Simulation summary

At the GAM level, B1 GeC shows an energy of formation of 1.51 eV per atom.

At the r2SCAN meta-GGA level, D022 TaAl3 (space group I4/mmm) shows an elastic Debye temperature of 534.9 K.

According to TASK, tetragonal MnFe2Si (space group P4/mmm) (spins up-up-down) has a density of states within about 0.4 eV of the Fermi level of 0.560 states/eV per atom, a spin polarisation near the Fermi level of 12.45 % and a largest spin moment on one atom of 3.379 μB.

At the BEEF-vdW level, trigonal GaAl5N5Sb (space group P3m1) (+0.75% biaxial strain in the (0001) plane) shows a density of states within about 0.4 eV of the Fermi level of 0.098 states/eV per atom.

According to DFT (PBE), orthorhombic Sc2Cr4Ge5 (space group Ibam) has a volume of 14.8 Å³ per atom.

According to MACE-MPA-0 (machine-learned potential), tetragonal Mn2FePtNi2 (space group P4mm) has an elastic constant C44 of 114.2 GPa, a Poisson's ratio (Hill average) of 0.335, a longitudinal speed of sound in a polycrystal of 4.834 km/s, a transverse speed of sound in a polycrystal of 2.407 km/s and an elastic Debye temperature of 341.3 K.

At the PET-OMat-S (machine-learned potential) level, TiCo4Ge6 (space group I-42m) (remark: without LO-TO splitting) shows a top optical phonon of 338 cm⁻¹.

At the HSE06+D3 level, monoclinic C14H18Au2Cl4N2 (space group C2/m) (+1.5% biaxial strain in the (001) plane, other dimensions held) shows a mean distance to the nearest neighbour of 1.301 Å, a shortest distance from Cl to its first shell of neighbours of 2.285 Å and a longest distance from Cl to its first shell of neighbours of 2.759 Å.

According to PET-OMAD-S (machine-learned potential), In2GaAlP4 (space group P3m1) has a bulk modulus of 72 GPa.

In the lab, unstrained Ba3GeO (orthorhombic inverse perovskite, Pnma) shows a band gap of 0.58 eV (ceramic, 300 K, diffuse reflectance). At the LC-ωPBE level, cubic Ba3GeO (space group Pm-3m) (on the lattice of Ba3SnO) shows a calculated band gap of 3.63 eV.

According to OFR2, monoclinic W2N3Br3 (space group Pm) has a density of states within about 0.2 eV of the Fermi level of 0.359 states/eV per atom.

At the GLLB-SC level, Cd3GeS3Te (space group Amm2) (-3% biaxial strain in the (001) plane) shows a mean electron mass of 0.39 electron masses.

At the DFT (PBEsol) level, hexagonal MgBi (space group P63/mmc) (on the lattice of LiBi) shows a calculated band gap of 0.00 eV.

In experiments on N2 (P63/mmc) at ambient pressure, a = 4.05, c = 6.604 Å (45 K). In experiments on N2 (β, hexagonal, P63/mmc) at ambient pressure, the density is 0.995 g/cm³ (X-ray). At the HSE06+D3 level, hexagonal N (space group P63/mmc) (at 1 GPa) shows a lattice constant a of 3.466 Å, a density of 1.257 g/cm³, a mean distance to the nearest neighbour of 1.102 Å, a shortest distance from N to its first shell of neighbours of 1.102 Å, a longest distance from N to its first shell of neighbours of 1.102 Å and a change in volume of -14.43 %.

Measurements on NiF2 (rutile, P42/mnm) find an ordered moment of 2 μB (for Ni). According to DFT (PBEsol), pyrite-type NiF2 has a largest spin moment on one atom of 1.694 μB.

At the DFT (PBEsol) level, BiTl2FeO6 (space group R3) (remark: not the ground state) shows a volume of 13.6 Å³ per atom.